Simulation summary

crystal; symmetry; system; method; remark; result; experiment
scheelite-type europium(II) tungstate; -; -; HSE06; -; volume 15 Å³/atom; -
Tb3Fe5O12; Ia-3d; -; optB86b-vdW; 4f moments left out; spin moment of Fe 3.51 μB; -
orthorhombic aluminium tungstate; -; -; PBE0; -; computed least direct gap 7.03 eV; -
CdYCsSe3; Cmcm; -; HSE06; -; formation energy -1.6 eV/atom; -
Th3Si2; P4/mbm; -; HSE06, corrected for spin-orbit coupling; -; formation energy -0.8 eV/atom; formation enthalpy -279.6 kJ/mol (298 K)
Nb3Ir; Pm-3n; -; revTPSS; -; "longitudinal speed of sound 5.78 km/s; transverse speed of sound 3.10 km/s; Debye temperature 398 K"; Debye temperature 409 K (A15)
Al2Co3Si3O12 garnet; -; -; HSE06; -; lattice constant a 11.450 Å; a = 11.459 Å (diffraction)
fcc elemental lead; -; -; rVV10; -; bulk modulus 41 GPa; bulk modulus 44.7 GPa
CdCs2Ge3Se8; P2_12_12_1; -; AM05; -; volume 34 Å³/atom; volume 31.10 Å³/atom (293 K, diffraction)
trichromium dicarbide (Cr3C2); Pnma; -; r²SCAN+rVV10; in its own antiferromagnetic order; magnetic moment 0.0 μB/atom; -
strontium selenate (SrSeO4); P2_1/c; -; PBE+D3; -; formation energy -1.8 eV/atom; formation enthalpy -1143 kJ/mol (298 K)
PdMn; Pm-3m; -; r²SCANh; -; formation energy -0.6 eV/atom; -
cubic Laves phase Zn2Hf; -; -; revPBE; -; volume 17 Å³/atom; volume 16.34 Å³/atom (diffraction)
L12 Pd3Lu; -; -; BEEF-vdW; -; lattice constant a 4.123 Å; a = 4.036 Å (diffraction)
weissbergite (thallium antimony disulfide); P-1; on the r2SCAN+rVV10 structure; LC-ωPBE; -; computed least direct gap 6.09 eV; smallest direct gap 1.69 eV (300 K, reflectivity)
clinopyroxene calcium magnesium disilicate; -; -; AM05; -; "isotropic shear modulus 64.2 GPa; isotropic Young's modulus 158 GPa; isotropic Poisson's ratio 0.234; elastic constant C11 188 GPa; elastic constant C12 64.3 GPa; elastic constant C13 51.3 GPa"; shear modulus 67 GPa (pyroxene, 300 K), Young's modulus 160.3 GPa (diopside), Poisson's ratio 0.25 (diopside, isotropic Voigt-Reuss-Hill average from single-crystal elastic constants)
zinc telluride (ZnTe); -; -; r²SCANh; -; electronic permittivity 7.38; electronic permittivity 7.28 (sphalerite)
chalcocyanite (copper sulphate); -; -; LDA; in its own antiferromagnetic order; magnetic moment 0.0 μB/atom; -
chalcopyrite AgAlS2; I-42d; on the r2SCAN structure; r²SCAN0; -; computed band gap 4.2 eV; band gap 3.13 eV (chalcopyrite)
braunite (Mn7SiO12); -; -; vdW-DF3-opt2; -; "lattice constant a 9.448 Å; lattice constant c 18.592 Å"; a = 9.408, c = 18.668 Å (diffraction)
indium monophosphide (InP); -; -; HSEsol; -; electronic permittivity 9.19; electronic permittivity 9.6 (cubic)
pyrochlore neodymium zirconium oxide; -; -; r²SCANh; 4f levels left out; computed least direct gap 5.01 eV; -
calcite calcium carbonate; -; -; revPBE+D3; -; volume 12 Å³/atom; volume 12.26 Å³/atom (diffraction)
cubic Laves phase Pt2La; -; -; PET-MAD (a learned potential that was trained on r²SCAN), at its own relaxed structure and not DFT's; -; volume 20 Å³/atom; volume 19.63 Å³/atom (diffraction)